Formula & Symmetry & Case & Method & Remark & Result & measured \\
\hline
SrYAgSe3 & Cmcm & - & r²SCAN & - & direction-averaged hole mass mh (harmonic mean) 0.479 m_e & - \\
W6PtCu & P4/mmm & - & GGA-PBEsol & - & ΔHf 0.14 eV per atom & - \\
Ba1 O6 Rh1 Te1 & #149 & - & WC & - & net spin moment 0.11 μ_B/atom & - \\
Cd5 S5 Sn1 Te1 & #156 & - & GGA-PBEsol & - & cell volume per atom 21.9 Å^3/atom & - \\
L12 TiCo₃ & #221 & - & SOGGA11 & - & calculated VBM–CBM gap 0.00 eV & - \\
Ruddlesden-Popper Ba₂ZrO₄ & #139 & - & PET-OMAD-S (machine-learned potential) & - & elastic tensor component C44 42.71 GPa; Poisson's ratio (Voigt–Reuss–Hill average) 0.283; polycrystalline longitudinal sound velocity 5.500 km/s; speed of sound (shear waves, polycrystal) 3.027 km/s; Debye temperature derived from elastic moduli 393.5 K & - \\
Ti6AlGa2N3 & C2/m & - & GGA-PBEsol & without LO-TO splitting & top zone-centre optical mode 630 1/cm & - \\
C4H6S2 & Fdd2 & - & HSE06+D3(BJ) & - & electron band mass 1.05 m_e & - \\
CuGaS2 & F-43m & - & r²SCAN & - & DOS within ~0.4 eV of EF 0.224 states/eV per atom; relative energy E_rel (reference: P4̄m2 ordering) 101.3 meV/atom & - \\
Li2 Si1 Zn1 & #216 & - & WC & - & cell volume per atom 13.6 Å^3/atom & Li2 Si1 Zn1 (P-3m1): volume = 16.06 Å³/atom (diffraction) \\
Co4 Cu5 Ni1 & #10 & +1.6% [100] uniaxial strain & GGA-PBEsol & - & DOS within ~0.2 eV of EF 1.099 states/eV per atom; degree of spin polarisation around EF -65.14 %; maximum spin magnetic moment on a single atom 1.659 Bohr magnetons; E_strain 1.571 meV/atom; tension-positive uniaxial stress 3.199 GPa & - \\
C6 Cs2 N6 Na1 Ru1 & #225 & - & r²SCAN & - & DOS within ~0.4 eV of EF 0.271 states/eV per atom; degree of spin polarisation around EF -87.45 %; maximum spin magnetic moment on a single atom 0.714 Bohr magnetons & - \\
Cu1 In1 Pd1 Ti1 & #216 & - & LDA (VWN) & - & calculated VBM–CBM gap 0.00 eV & - \\
As6 Ca4 Cu8 Ge1 Pb1 & #121 & - & PET-OMAD-S (machine-learned potential) & - & cell volume per atom 17.8 Å^3/atom & - \\
Au1 Cu1 Mn4 Pt2 & #21 & - & BEEF-vdW & - & net spin moment 0.02 μ_B/atom & - \\
I5 Nb1 & #2 & P = 2 GPa & rev-vdW-DF2 & - & direction-averaged hole mass mh (harmonic mean) 0.443 m_e & - \\
IrNi5 & P-62m & +0.75% biaxial strain in the (0001) plane & LDA & - & net spin moment 0.58 μ_B/atom & - \\
Ga2 Ge1 Mn5 & #119 & +1% (001) biaxial strain & r²SCAN & not the ground state & cell volume per atom 14.1 Å^3/atom & - \\
Rb3KZn2Pb2 & Pm & -2.25% biaxial strain in the (001) plane, other dimensions held & GGA-PBEsol & - & electron band mass 0.31 m_e & - \\
Br6 Cs2 Hg1 Pd1 & #139 & -2% [100] uniaxial strain & HSE & - & cell volume per atom 36.4 Å^3/atom & - \\
shcherbinaite (V₂O₅) & - & - & r²SCAN & - & threshold energy for strong absorption (10 per micrometer) 2.761 eV; power reflection coefficient at 589 nm 19.85 %; index of refraction at 589 nm 2.607; absorption index k at 589 nm 0.000; index of refraction at 193 nm 2.176; absorption index k at 193 nm 1.270 & refractive index = 2.42 \\
Co3 Re1 & #194 & same cell size and shape as ReIr₃ & r²SCAN & doubtful & DOS within ~0.2 eV of EF 0.943 states/eV per atom & - \\
PbTe & P63mc & on the lattice of HgTe & GGA-PBEsol & - & lowest zone-center optical phonon frequency (negative if imaginary) -44.39 1/cm & - \\
Ga2TeS & P-3m1 & +0.8% uniaxial strain along [1-100] & HSE06+D3 & - & calculated VBM–CBM gap 0.68 eV & - \\